First-principles data

Calculations on chalcopyrite silver indium telluride (structure relaxed with r2SCAN+rVV10) with B3LYP yield a computed band gap E_g of 1.18 eV. Measurements on it find a band gap of 1.03 eV.
With r2SCAN+D4, we obtain for YAg2 (space group I4/mmm) a ΔE_f of -0.31 eV per atom. When it is measured, the formation enthalpy is -79.8 kJ/mol, or -0.2757 eV/atom (high-temperature direct synthesis calorimetry).
Calculations on Cr (space group Im-3m) with vdW-DF-cx yield an isotropic modulus of rigidity of 134 GPa, a Young's modulus of a randomly oriented polycrystal of 335 GPa, a ν (polycrystalline) of 0.253, an elastic stiffness constant C11 of 491 GPa, an elastic stiffness constant C12 of 93.6 GPa and an elastic stiffness constant C13 of 93.6 GPa. In experiments on it, the shear modulus is 115.4 GPa, the Young's modulus is 278.1 GPa (300 K), the Poisson's ratio is 0.21 (isotropic), the C11 is 339.8 GPa (bcc, 298 K) and the C12 is 67 GPa (bcc).
Calculations on Sr₃Cr₂O₈ (space group R3̄m) with HSE06+D3 yield a computed band gap E_g of 2.29 eV.
Calculations on Ti2GaN (space group P63/mmc) with r2SCAN, at 300 K with vibrations yield a mean atomic volume of 13.0 Å³ per atom.
With SCAN, we obtain for defect chalcopyrite mercury gallium selenide a mean atomic volume of 25.9 Å³ per atom.
Calculations on CsCl-type rhodium aluminide with optB88-vdW yield a mean atomic volume of 13.5 Å³ per atom.
With HSE06 hybrid DFT, we obtain for 1T-titanium ditelluride a mean atomic volume of 29.3 Å³ per atom. When TiTe2 (P-3m1) is measured, the volume is 26.76 Å³/atom (diffraction).
With HSE06 hybrid DFT, we obtain for Mo2C (space group Pbcn) a ΔE_f of -0.13 eV per atom. Experiment gives it a formation enthalpy of -52.3 kJ/mol (orthorhombic, 298 K).
Calculations on Y₃Sc₂Al₃O₁₂ garnet with r2SCAN+rVV10 yield a lattice constant a of 12.303 Å. As measured, Y3Sc2Al3O12 (Ia-3d) has a = 12.324 Å.
With r2SCANh, we obtain for lithium azide (LiN₃) (space group C2/m) a lattice constant a of 5.533 Å, a cell parameter along the b axis of 3.296 Å, a unit cell dimension c of 4.838 Å and an angle β between lattice vectors a and c of 105.07 °. Experiment gives LiN3 (C2/m) a = 5.627, b = 3.319, c = 4.979 Å (on the paper's own axes).
Calculations on cooperite (platinum(II) sulfide) with revPBE yield a ΔE_f of -0.39 eV per atom. Experimentally, PtS (P42/mmc) has a formation enthalpy of -81.6 kJ/mol (cooperite).
With BEEF-vdW, we obtain for AlB2-type zirconium diboride (space group P6/mmm) a compression modulus of 240 GPa. Measurements on ZrB2 (P6/mmm) find a bulk modulus of 218 GPa.
Calculations on ytterbium hexaboride (YbB₆) (space group Pm3̄m) with RPBE yield a ΔE_f of -0.41 eV per atom.
Calculations on sodium chlorate (NaClO₃) (space group P2₁3) with GGA-PBE yield a static dielectric constant ε_0 of 5.8. In the lab, NaClO3 (P213) shows a static permittivity of 5.28 (298 K, at 1 kHz).
Calculations on BiCdO₂Cl (space group P2₁/m) with r2SCAN meta-GGA yield a lattice constant a of 6.120 Å, a cell parameter along the b axis of 4.159 Å, a unit cell dimension c of 7.609 Å and an angle β between lattice vectors a and c of 100.68 °. As measured, it has a = 7.588, b = 4.14, c = 6.059 Å (293 K, powder X-ray diffraction, on the paper's own axes).
With revPBE, we obtain for BaGa₂Ge₂O₈ (space group P2₁/c) a mean atomic volume of 16.8 Å³ per atom. Experiment gives BaGa2Ge2O8 (P21/c) a volume of 15.61 Å³/atom (diffraction).
With TASK, we obtain for SnGeS₃ (space group P2₁/c) (structure relaxed with r2SCAN+rVV10) a computed band gap E_g of 2.15 eV. Experimentally, it has a band gap of 2.23 eV.
Calculations on Cs2Ba3(P2O7)2 (space group P212121) with revPBE+D3 yield a lattice constant a of 9.037 Å, a cell parameter along the b axis of 9.748 Å and a unit cell dimension c of 18.914 Å. In the lab, it shows a = 9.017, b = 9.606, c = 18.689 Å (296 K, diffraction, on the paper's own axes).
Calculations on chalcopyrite CdSnP2 (space group I-42d) with rev-vdW-DF2 yield a longitudinal acoustic velocity (v_L) of 4.54 km/s, a speed of sound (shear) of 2.44 km/s and a Debye temperature of 272 K. In the lab, CdSnP2 (I-42d) shows a Debye temperature of 264 K (chalcopyrite).
With HSEsol, we obtain for rock-salt sodium bromide (space group Fm3̄m) a compression modulus of 22 GPa. Experimentally, it has a bulk modulus of 19.9 GPa (NaCl structure, 298 K, adiabatic).
With optB86b-vdW, we obtain for potassium tetraborate (K₂B₄O₇) (space group P1̄) a ΔE_f of -2.52 eV per atom. Experiment gives K2B4O7 (phase not stated) a formation enthalpy of -3326.3 kJ/mol, or -2.6519 eV/atom (298 K).
Calculations on β-manganese(II) sulfide with GGA-PBE yield a computed smallest direct band-gap energy E_g,dir of 1.30 eV.
Calculations on SnNb2O6 (space group C2/c) with SCAN yield a ΔE_f of -2.60 eV per atom.